Calculated properties

F6 Mo1 Na1 Tl2 (No. 225), ε$_{biax}$ = +2% in the (111) plane
functional: PET-OMat-S (machine-learned potential)
V/N: 17 Å^3/atom
measured: unstrained F6 Mo1 Na1 Tl2 (Fm-3m): volume = 16.17 Å³/atom (diffraction)

Ag2 Co3 Ru3 (No. 156), cell parameters taken from Co$_3$Ag$_2$Cu$_3$
functional: HSE12s
density of states within about 0.2 eV of the Fermi energy: 0.432 states/eV per atom
spin polarisation of the electronic states near the Fermi level: -31.55 %
largest local magnetic moment (spin contribution): 2.530 Bohr magnetons

H1 Na1 Se1 Zn1 (No. 166), ε$_{biax}$ = -0.75% in the (11-20) plane
functional: M06-SX
theoretical band gap: 3.7 eV

Sr2CdAs2 (Cmc21)
functional: HSE06 hybrid DFT
V/N: 29 Å^3/atom
measured: volume = 28.52 Å³/atom (150 K, diffraction)

strontium hafnium oxide (No. 12)
functional: r2SCAN meta-GGA
V/N: 15 Å^3/atom

W2SO5 (P4mm), +1.5% biaxial strain in the (110) plane, other dimensions held
functional: DFT (PBEsol)
remark: doubtful: it relaxed to a cell whose proportions differ from the given one's by over 8%
softest optical mode frequency at q = 0 (negative if unstable): -109.8 cm-1

Ag2 Br1 Cl5 Na4 (No. 65)
functional: PET-OMat-S+D3(BJ) (machine-learned potential)
polycrystalline transverse sound velocity: 1.988 km/s
Debye characteristic temperature from elastic data: 236.5 K

Be3ZnSe4 (P-43m), at 7.5 GPa
functional: r2SCAN meta-GGA
remark: without LO-TO splitting
highest-frequency Γ mode without LO–TO splitting: 605 cm-1